Computed values

ordered Ge0.25Si0.75 [No. 160], +1.5% biaxial strain in (0001), no Poisson relaxation by PBEsol (remark: without LO-TO splitting) → highest phonon wavenumber at q = 0 (without LO–TO splitting) 473 1/cm [experiment: Ge0.25Si0.75 (diamond-type random alloy, Fd-3m): highest zone-centre phonon 502 cm⁻¹ (film, 300 K, Raman scattering)]
tin carbide (SnC) [No. 186], +3% axial strain along [1-100] at fixed cross-section by PET-OMat-S (machine-learned potential) → strain energy Es 10.99 meV atom⁻¹, axial stress under uniaxial loading (tensile positive) 7.018 GPa
ordered HfS1.25Se0.75, nanosheet by LDA → ionisation energy 5.95 eV
ordered In0.5Ga0.5Bi [No. 156] by PET-OMat-S (machine-learned potential) → E_f 0.05 eV per atom
wurtzite MgTe, ε_biax = +1.5% in the (10-10) plane by PBEsol (remark: without LO-TO splitting) → highest phonon wavenumber at q = 0 (without LO–TO splitting) 258 1/cm
ordered Mg0.25Zn0.75O [No. 8], ε_biax = -2.4% in the (100) plane by MACE-MPA-0 (machine-learned potential) → lowest Γ-point phonon frequency excluding acoustic modes (imaginary reported as negative) 97.72 1/cm
cobalt vanadium selenide (CoV2Se4) [No. 12], uniaxially strained by +2% along [100] by r²SCAN → d_max from Co to its first coordination shell 2.472 Å, mean transverse normal strain -0.380 %
zirconium ruthenium platinum silicide (Zr4RuPt3Si4) [No. 6] by SevenNet-0 (machine-learned potential) → lowest Γ-point phonon frequency excluding acoustic modes (imaginary reported as negative) 69.43 1/cm
Ge2SnN4 [No. 160] by PBEsol (remark: doubtful: it includes the strain energy of another functional's geometry) → E_f 0.00 eV per atom
Pb2SnHgTe4 [P4/mmm], +4.5% biaxial strain in the (110) plane by PBEsol → εzz (z normal to the (110) plane) -1.437 %
scandium ruthenium iridium phosphide (Sc3RuIr2P3) [No. 38] by r²SCAN → mean atomic volume 15.1 Å^3/atom
yttrium molybdenum selenide (YMoSe3) [No. 156] by PBE → magnetization M 0.25 Bohr magnetons per atom
Ti-Fe-Ir-Cu compound Ti4FeIr2Cu [No. 166] by PBE → DOS near EF (about ±0.2 eV) 0.718 states/eV per atom, spin polarization around the Fermi energy 32.25 %, largest local magnetic moment (spin contribution) 1.201 μ_B
AsSbSTe2, nanosheet, biaxial in-plane strain ε = +3% by AM05 (remark: doubtful) → electron affinity 5.15 eV
Ca2Fe2SiO7 [No. 4] by r²SCAN → largest local magnetic moment (spin contribution) 3.980 μ_B
Pb2FeHgO4 [P4/mmm] by PBEsol → magnetization M 0.38 Bohr magnetons per atom
SnGeSi [P3m1], -1% uniaxial strain along [11-20] by PBEsol → DOS near EF (about ±0.2 eV) 0.046 states/eV per atom, strain energy Es 0.776 meV atom⁻¹, axial stress under uniaxial loading (tensile positive) -0.970 GPa
La-Ni-Ga compound LaNiGa2 [No. 65], +2.25% biaxial strain in (001), no Poisson relaxation by MACE-MPA-0 (machine-learned potential) → strain energy Es 11.92 meV atom⁻¹, mean in-plane stress (negative in compression) 4.008 GPa
ordered Sn0.125Ge0.875 [No. 215] by SevenNet-l3i5 (machine-learned potential) → E_f 0.01 eV per atom
Ge3Si7 [Cm], -1% biaxial strain in the (100) plane by Tersoff (force field) → strain energy Es 2.472 meV atom⁻¹, mean in-plane stress (negative in compression) -1.929 GPa
bismuth telluride (BiTe) [No. 225] by PBEsol → calculated band-gap energy 0.00 eV
yttrium scandium aluminum nitride (YScAl2N4) [No. 166] by PET-MAD-S 1.6 (machine-learned potential) → stiffness matrix element C44 145.1 GPa
aluminum gallium vanadium selenide (AlGaV2Se8) [No. 5], ε_biax = +1.5% in the (001) plane by CHGNet 0.3.0 (machine-learned potential) → mean atomic volume 29.2 Å^3/atom
ordered Zr0.2Ti0.8N [No. 166], ε_biax = +0.8% in the (0001) plane by LDA → εzz (z normal to the (0001) plane) -0.622 %